Computed values

HSE predicts that NiGe (space group P4/nmm, tetragonal) ((110) plane strained biaxially by -3%) has a lowest zone-centre optic mode frequency (negative when imaginary) of 115.1 cm^-1.
SOGGA predicts that ScTe (space group P-6m2, hexagonal) has a mean atomic volume of 24.1 A^3/atom. Experimentally, ScTe (P63/mmc) has a volume of 24.71 Å³/atom (293 K, diffraction).
GGA-PBEsol predicts that Mo3Au2 (space group I4/mmm) has a lowest zone-centre optic mode frequency (negative when imaginary) of 110.9 cm^-1.
HSE predicts that MoPt3 (space group Pmmm, orthorhombic) has a lowest zone-centre optic mode frequency (negative when imaginary) of 92.47 cm^-1.
r²SCAN gives Ca2Mg4TeS5 (space group C2/m, monoclinic) a heat of formation of -1.78 eV/atom.
MACE-MPA-0 (machine-learned potential) gives Heusler MnCo2Si (space group Fm-3m) (+1.5% biaxial strain in the (110) plane) (remark: without LO-TO splitting) a highest Γ-point phonon frequency of 319 cm^-1.
GGA-PBEsol gives Ti2CuAl3 (space group P2/m, monoclinic) a theoretical Eg of 0.00 eV.
PBEsol+SOC gives LaV2Si2C (space group P4/mmm) (on the lattice of LaMo2Si2C) an electronic DOS in a window of about ±0.2 eV centered on the Fermi energy of 0.763 states/eV per atom.
vdW-DF-cx+U gives LiFeSn2O6 (space group R3, rhombohedral) (remark: not the ground state) a me* of 2.04 m0.
GGA-PBEsol predicts that B3 BeS (+1% uniaxial strain parallel to [110]) (remark: without LO-TO splitting) has a highest Γ-point phonon frequency of 574 cm^-1.
r²SCAN predicts that Ga5N2P3 (space group R3m, rhombohedral) has a lowest zone-centre optic mode frequency (negative when imaginary) of 62.29 cm^-1.
HSE gives CaLaAgSeTe2 (space group Cmcm, orthorhombic) (constrained to the SrLaAgSeTe2 lattice) a theoretical smallest direct gap of 1.811 eV.
r²SCAN predicts that CrVCoSi (space group F-43m, cubic) has a heat of formation of -0.33 eV/atom.
HISS predicts that PbS2 (space group R-3m) has a theoretical Eg of 0.00 eV.
r²SCAN+rVV10 predicts that L12 TiPt3 (space group Pm-3m) has a Fermi velocity averaged over the Fermi surface of 2.701 10⁵ m/s.
GGA-PBEsol predicts that CsRbTe (space group P4_2/mmc, tetragonal) (remark: without LO-TO splitting) has a highest Γ-point phonon frequency of 85 cm^-1.
MACE-MPA-0 (machine-learned potential) predicts that CuGeF6 (space group P-1) has a mean atomic volume of 13.0 A^3/atom.
vdW-DF-cx gives CoCu5 (space group Cmmm, orthorhombic) (remark: doubtful: it includes the strain energy of another functional's geometry) a heat of formation of 0.12 eV/atom.
GGA-PBEsol predicts that BaAu2O4 (space group I4_1/a, tetragonal) (-1.2% uniaxial strain parallel to [001]) has a theoretical smallest direct gap of 1.684 eV.
r²SCAN gives YTl2BiS4 (space group P2/m, monoclinic) an orientationally averaged electronic relative permittivity εr,∞ of 8.920 and a zero-frequency electronic refractive index (directional average) of 2.987.
rev-vdW-DF2 predicts that MgTe (space group R-3m, rhombohedral) ((0001) plane strained biaxially by +1%, remaining dimensions unchanged) (remark: without LO-TO splitting) has a highest Γ-point phonon frequency of 242 cm^-1.
HSE gives beta-MoB (space group Cmcm, orthorhombic) ((010) plane strained biaxially by +1%) a theoretical Eg of 0.00 eV. In the lab, unstrained MoB (β, Cmcm) shows a band gap of 0 eV (metallic, no gap).
GGA-PBEsol predicts that Nb3IrPd2 (space group P4/mmm) (remark: without LO-TO splitting) has a highest Γ-point phonon frequency of 228 cm^-1.
r²SCAN gives TiIrRhSn (space group I-4m2) (remark: doubtful: the average over energy may be far from the value at the Fermi level itself, and can even change the other way) an electronic DOS in a window of about ±0.2 eV centered on the Fermi energy of 0.321 states/eV per atom and a Fermi velocity averaged over the Fermi surface of 2.672 10⁵ m/s.